Simulation summary

compound  symmetry  case  theory  remark  result  lab value
Hf4S7Se  R3m  -  PET-OMAD-S (machine-learned potential)  -  elastic constant C44 26.50 GPa; Poisson's ratio (Hill average) 0.234; longitudinal speed of sound in a polycrystal 3.630 km/s; transverse speed of sound in a polycrystal 2.138 km/s; elastic Debye temperature 250.3 K  -
MoGeSi  I4mm  -  r²SCAN  -  elastic constant C44 181.7 GPa  -
InGa3Se4  P3m1  -  PET-OMAD-S+D3(BJ) (machine-learned potential)  -  elastic constant C44 14.48 GPa; Poisson's ratio (Hill average) 0.252  -
trigonal AlGa3N4  P3m1  -  PET-OMAD-S+D3(BJ) (machine-learned potential)  -  elastic constant C44 88.37 GPa; Poisson's ratio (Hill average) 0.272; Vickers hardness (empirical estimate) 15.64 GPa; longitudinal speed of sound in a polycrystal 7.734 km/s; transverse speed of sound in a polycrystal 4.327 km/s; elastic Debye temperature 645.5 K  -
tetragonal NbHfSr2O6  P4/mmm  -  MACE-MPA-0 (machine-learned potential)  -  elastic constant C44 63.42 GPa; Poisson's ratio (Hill average) 0.280; longitudinal speed of sound in a polycrystal 6.465 km/s; transverse speed of sound in a polycrystal 3.572 km/s; elastic Debye temperature 492.5 K  -
PbSiGe2  P3m1  -  PET-OMat-S (machine-learned potential)  -  elastic constant C44 24.57 GPa; Poisson's ratio (Hill average) 0.263; longitudinal speed of sound in a polycrystal 3.782 km/s; transverse speed of sound in a polycrystal 2.146 km/s; elastic Debye temperature 235.6 K  -
trigonal AlGa4InN6  P3m1  -  GFN1-xTB (tight binding)  -  elastic constant C44 37.83 GPa  -
4H-ZnS  P63mc  started as P63mc (form 2)  MACE-MPA-0 (machine-learned potential)  -  elastic constant C44 26.19 GPa; energy relative to the P63mc (form 1) structure 1.01 meV/atom  -
α-Cr  -  -  PBEsol  -  elastic constant C44 115.4 GPa; Poisson's ratio (Hill average) 0.283; longitudinal speed of sound in a polycrystal 7.846 km/s; transverse speed of sound in a polycrystal 4.314 km/s; elastic Debye temperature 640.5 K  C44 = 100.8 GPa (single crystal, 300 K), Poisson's ratio = 0.209 (polycrystal), longitudinal speed of sound = 6608 m/s, or 6.608 km/s (293 K), transverse speed of sound = 4005 m/s (293 K), Debye temperature = 630 K (calorimetric, low-temperature limit)
trigonal Al3AsSb2  P3m1  -  PET-OMAD-S (machine-learned potential)  -  elastic constant C44 25.04 GPa; Poisson's ratio (Hill average) 0.274; Vickers hardness (empirical estimate) 4.439 GPa; longitudinal speed of sound in a polycrystal 4.796 km/s; transverse speed of sound in a polycrystal 2.678 km/s; elastic Debye temperature 296.0 K  -
MgCd2NiO4  P3m1  -  SevenNet-0 (machine-learned potential)  -  elastic constant C44 21.91 GPa; Poisson's ratio (Hill average) 0.396; longitudinal speed of sound in a polycrystal 4.766 km/s; transverse speed of sound in a polycrystal 1.978 km/s; elastic Debye temperature 272.7 K  -
cubic WNb  Pm-3m  -  PBE  -  elastic constant C44 65.51 GPa; Poisson's ratio (Hill average) 0.349; longitudinal speed of sound in a polycrystal 5.006 km/s; transverse speed of sound in a polycrystal 2.408 km/s; elastic Debye temperature 313.5 K  -
RbI3  I4/mmm  -  PBE  doubtful: it relaxed to a cell whose proportions differ from the given one's by over 8%  elastic constant C44 -0.05 GPa  -
trigonal ZnHgS2  P3m1  -  Stillinger-Weber (force field)  -  elastic constant C44 22.81 GPa  -
ZrW2N3  P-3m1  -  PET-OMAD-S (machine-learned potential)  -  elastic constant C44 162.8 GPa  -
HfV2C2Si  P3m1  -  MACE-MPA-0 (machine-learned potential)  -  elastic constant C44 75.75 GPa  -
rhombohedral Rh2ScY4Mg  R-3m  -  PET-OMat-S (machine-learned potential)  -  elastic constant C44 20.46 GPa; Poisson's ratio (Hill average) 0.380; longitudinal speed of sound in a polycrystal 3.856 km/s; transverse speed of sound in a polycrystal 1.697 km/s; elastic Debye temperature 199.8 K  -
tetragonal Mn2CaBaO6  P4/mmm  -  PET-OMat-S (machine-learned potential)  not the ground state  elastic constant C44 83.19 GPa; Poisson's ratio (Hill average) 0.261; longitudinal speed of sound in a polycrystal 6.263 km/s; transverse speed of sound in a polycrystal 3.561 km/s; elastic Debye temperature 515.9 K  -
Ga4Te2SeS  P3m1  -  PET-OMAD-S+D3(BJ) (machine-learned potential)  -  elastic constant C44 15.11 GPa; Poisson's ratio (Hill average) 0.253  -
rhombohedral TaNbCSi  R3m  -  MACE-MPA-0 (machine-learned potential)  -  elastic constant C44 40.53 GPa; Poisson's ratio (Hill average) 0.365; longitudinal speed of sound in a polycrystal 5.194 km/s; transverse speed of sound in a polycrystal 2.397 km/s; elastic Debye temperature 331.5 K  -
SnGe2N4  R3m  -  PET-MAD-S 1.6 (machine-learned potential)  -  elastic constant C44 118.4 GPa; Poisson's ratio (Hill average) 0.247; Vickers hardness (empirical estimate) 19.46 GPa; longitudinal speed of sound in a polycrystal 7.459 km/s; transverse speed of sound in a polycrystal 4.325 km/s; elastic Debye temperature 642.2 K  -
trigonal MoNbTa2P4  P3m1  -  PET-OMat-S (machine-learned potential)  -  elastic constant C44 183.9 GPa; Poisson's ratio (Hill average) 0.237; longitudinal speed of sound in a polycrystal 6.344 km/s; transverse speed of sound in a polycrystal 3.723 km/s; elastic Debye temperature 491.6 K  -
cubic Zn3CdSe4  P-43m  -  PBEsol  -  elastic constant C44 32.88 GPa  -
rhombohedral YGdP2  R-3m  -  PET-OMat-S (machine-learned potential)  -  elastic constant C44 65.51 GPa; Poisson's ratio (Hill average) 0.234; longitudinal speed of sound in a polycrystal 5.176 km/s; transverse speed of sound in a polycrystal 3.049 km/s; elastic Debye temperature 352.6 K  -